Simulation summary

[PBEsol] cubic perovskite KTaO3, +0.75% biaxial strain in the (110) plane: volume = 12.8 A^3/atom [expt.: unstrained KTaO3 (Pm-3m): volume = 12.69 Å³/atom (298 K, diffraction)]
[PET-OMat-S (machine-learned potential)] SnGe4C (I-4m2), at 2 GPa: volume = 20.7 A^3/atom
[PET-OMAD-S (machine-learned potential)] BiSb3O8 (C2, no. 5), +2% biaxial strain in the (001) plane: volume = 13.2 A^3/atom
[PBEsol] LaBiO2Se (P21/m), +3% uniaxial strain along [001]: volume = 20.9 A^3/atom
[optPBE-vdW] Ti3Cu2 (I4/mmm, no. 139), at 8 GPa: volume = 14.2 A^3/atom
[PBEsol] GdOF (R-3m): volume = 13.6 A^3/atom
[r²SCAN-L] In4Pd4BiSb3 (P-43m, no. 215): volume = 23.6 A^3/atom
[rSCAN] NaCaAlH6 (F-43m, no. 216): volume = 10.0 A^3/atom
[optB88-vdW] Hf3SeS5 (R3, no. 146): volume = 22.5 A^3/atom
[MS0] LiAgHgSiSe3Te (P1, no. 1): volume = 26.0 A^3/atom
[vdW-DF3-opt2] ZnCdSi2P3As (P1, no. 1): volume = 20.8 A^3/atom
[PBEsol] Cs2KYNb2O8 (P3m1): volume = 19.2 A^3/atom
[r²SCAN] InAl3AsSb3 (Cm, no. 8): volume = 29.0 A^3/atom
[PET-OMat-S (machine-learned potential)] Rb2YScS4 (P-3m1, no. 164): volume = 26.2 A^3/atom
[PBEsol] Ti2Ir2BiSb (P-4m2, no. 115): volume = 19.6 A^3/atom
[SevenNet-0 (machine-learned potential)] NbPt2 (Cmcm, no. 63): volume = 16.5 A^3/atom [expt.: NbPt2 (Immm): volume = 15.60 Å³/atom (diffraction)]
[PET-OMAD-S (machine-learned potential)] cotunnite-type MgH2: volume = 8.1 A^3/atom [expt.: MgH2 (P42/mnm): volume = 10.27 Å³/atom (diffraction)]
[SG4] SnSi3 (P-4m2), at 1 GPa: volume = 22.7 A^3/atom
[HSE06] Zr2CO (R-3m, no. 166), +1% uniaxial strain along [0001]: volume = 12.6 A^3/atom
[SevenNet-0 (machine-learned potential)] Al3GaTiO8 (Cm, no. 8): volume = 10.8 A^3/atom
[TM] Sc3GeSe2 (Immm), -1.5% uniaxial strain along [100]: volume = 20.2 A^3/atom
[LDA] WMoIrCo (Pmmm, no. 47): volume = 13.5 A^3/atom
[mBEEF] InAl3NSb3 (R3m, no. 160): volume = 24.4 A^3/atom
[PBEsol] BaSr3Co2Pd2N2 (Fmmm, no. 69), -0.5% biaxial strain in the (010) plane: volume = 20.0 A^3/atom
[PBEsol] Mn3Co4Si (I4/mmm): volume = 10.9 A^3/atom
[PBEsol] wurtz-stannite Cu2ZnSiS4, +0.75% uniaxial strain along [001]: volume = 17.6 A^3/atom [expt.: unstrained Cu2ZnSiS4 (Pmn21): volume = 18.26 Å³/atom (296 K, diffraction)]
[r²SCAN] PdIn2 (I4/mcm), +1.6% biaxial strain in the (100) plane: volume = 20.7 A^3/atom
[r²SCAN+D3(BJ)] Ga3AlP3Sb (Amm2): volume = 22.1 A^3/atom
[vdW-DF3-opt1] pyrite-type SiO2 (Pa-3, no. 205): volume = 7.4 A^3/atom [expt.: SiO2 (P3221): volume = 12.55 Å³/atom (diffraction)]
[MACE-MPA-0 (machine-learned potential)] WMnNiAl (F-43m): volume = 12.8 A^3/atom
[r²SCAN] MgHf2C (P63/mmc): volume = 18.2 A^3/atom
[r²SCAN] Mg3BN3 (P63/m): volume = 10.0 A^3/atom [expt.: Mg3BN3 (P63/mmc): volume = 12.46 Å³/atom (diffraction)]